Calculated properties

- monoclinic MnRhCl6 (#5), two-up, one-down spin sequence: r²SCAN+rVV10 theoretical energy band gap 0.25 eV
- tetragonal CuGaBr4 (#82): AM05 (remark: doubtful) hole conductivity effective mass (directional harmonic mean) 2.337 m_e
- monoclinic C16H28CuN2O2 (#15): r²SCAN+D4 magnetic moment per atom 0.02 μB per atom
- CdGeI4 (C2/m), at 6 GPa: r²SCAN+rVV10 longest I bond length in the first coordination shell 2.926 Å, dilatation ΔV/V -16.59 %
- orthorhombic YLu2Sc3Pd6 (#71): r2SCAN meta-GGA electronic DOS in a window of about ±0.4 eV centered on the Fermi energy 0.599 states/eV per atom
- trigonal Ga5Al3Se5S3 (#156), uniaxially strained by +0.75% along [1-100]: HSE06+D3 theoretical min. direct gap 2.330 eV, E_strained − E_unstrained 0.328 meV atom⁻¹, uniaxial stress (tension positive) 0.683 GPa
- rhombohedral SiNH6F (#160), P = 2 GPa: HSE06+D3 theoretical energy band gap 6.57 eV
- rhombohedral NaScS2 (#166), +3% axial strain along [11-20] at fixed cross-section: DFT (PBEsol) static relative permittivity 16.6
- delafossite ScCuO2 (#166), (0001) in-plane biaxial strain of +3%: HSE06 hybrid DFT atomic volume 13.5 Å3/atom; vs expt.: unstrained ScCuO2 (R-3m): volume = 12.75 Å³/atom (diffraction)
- PdCo3SiGe3 (Cm), -2.4% biaxial strain in the (100) plane: MACE-MPA-0 (machine-learned potential) atomic volume 13.5 Å3/atom
- tetragonal Cd2Sn2STe3 (#99): PET-OMat-S (machine-learned potential) atomic volume 30.3 Å3/atom
- tetragonal NbMn2Fe (#123), in the NbRu2Fe lattice: r2SCAN meta-GGA electronic DOS in a window of about ±0.2 eV centered on the Fermi energy 1.061 states/eV per atom, Fermi velocity averaged over the Fermi surface 3.158 10⁵ m/s, near-E_F spin polarization -53.35 %, maximum local spin moment 3.148 μB
- rhombohedral Hg2Mg3Te5 (#160): DFT (PBEsol) theoretical energy band gap 0.41 eV
- ScPt6Ga (P4/mmm): DFT (PBEsol) elastic stiffness constant C33 324.8 GPa, elastic stiffness constant C44 111.0 GPa, isotropic Poisson ratio (VRH) 0.334, longitudinal sound velocity v_l (polycrystalline) 4.487 km s⁻¹, shear sound speed (polycrystalline) 2.243 km s⁻¹, Debye temperature Θ_D from the average sound velocity 303.2 K
- orthorhombic Ca2Co2NiGe2 (#51): DFT (PBE) a-axis length 9.078 Å, b-axis length 3.942 Å, cell length c 7.099 Å
- Mo2W2S7Te (P3m1): HSE06+D3(BJ) theoretical energy band gap 0.81 eV
- orthorhombic K2AgCl (#63): DFT-LDA formation energy from the elements -1.03 eV per atom
- tetragonal TaMn2Ga (#123): DFT (PBEsol) compression modulus 214 GPa
- trigonal Li14Mn2O9 (#147), (0001) in-plane biaxial strain of +1%: HSE06 hybrid DFT a-axis length 5.856 Å, cell length c 7.920 Å, crystal density 2.478 g/cm³, mean nearest-neighbour (NN) spacing 1.898 Å, min. O–1NN distance 1.868 Å, longest O bond length in the first coordination shell 2.195 Å
- monoclinic CdTiSi2O7 (#5): QSGW threshold energy for strong absorption (10 per micrometer) 6.635 eV, R at 589 nm 7.728 %, refractive index at a wavelength of 589 nm 1.770, 589 nm extinction coefficient 0.000, refractive index at a wavelength of 193 nm 2.281, 193 nm extinction coefficient 0.013
- rhombohedral VSeS (#166), in the TaSeS lattice: rMS-RPBEl theoretical energy band gap 0.00 eV
- cubic Fr2KAlCl6 (#225): PET-MAD-S 1.6 (machine-learned potential) (remark: without LO-TO splitting) maximum zone-center phonon frequency (no LO-TO splitting) 327 cm-1
- ZrNi2Cd5 (I4/mmm): MACE-MPA-0 (machine-learned potential) lowest ω_opt(Γ) (< 0 if imaginary) 51.55 cm-1
- tetragonal Ba2AgLiTe2F2 (#115): r2SCAN meta-GGA atomic volume 24.9 Å3/atom
- Li2MnBr5 (Cm): r2SCAN meta-GGA electron band mass 0.84 m_e
- tetragonal Sr2Pt3AuSn4 (#115): DFT-LDA (remark: doubtful) electronic DOS in a window of about ±0.2 eV centered on the Fermi energy 0.419 states/eV per atom
- tetragonal Ba2CuO2Cl2 (#139): MACE-MPA-0 (machine-learned potential) compression modulus 36 GPa
- orthorhombic HfZrNi4Si4 (#65): r2SCAN meta-GGA a-axis length 5.288 Å, b-axis length 9.617 Å, cell length c 5.287 Å, crystal density 7.620 g/cm³, mean nearest-neighbour (NN) spacing 2.375 Å
- tetragonal CoCuAuNi2 (#99), (001) in-plane biaxial strain of -0.8%: EAM (force field) atomic volume 12.4 Å3/atom
- orthorhombic NiAg8In5 (#38): DFT (PBEsol) atomic volume 18.0 Å3/atom
- hexagonal ScAuIn (#189): optPBE-vdW electronic DOS in a window of about ±0.2 eV centered on the Fermi energy 0.365 states/eV per atom
- PtPdAuGa (P4mm): r²SCAN+SOC formation energy from the elements -0.41 eV per atom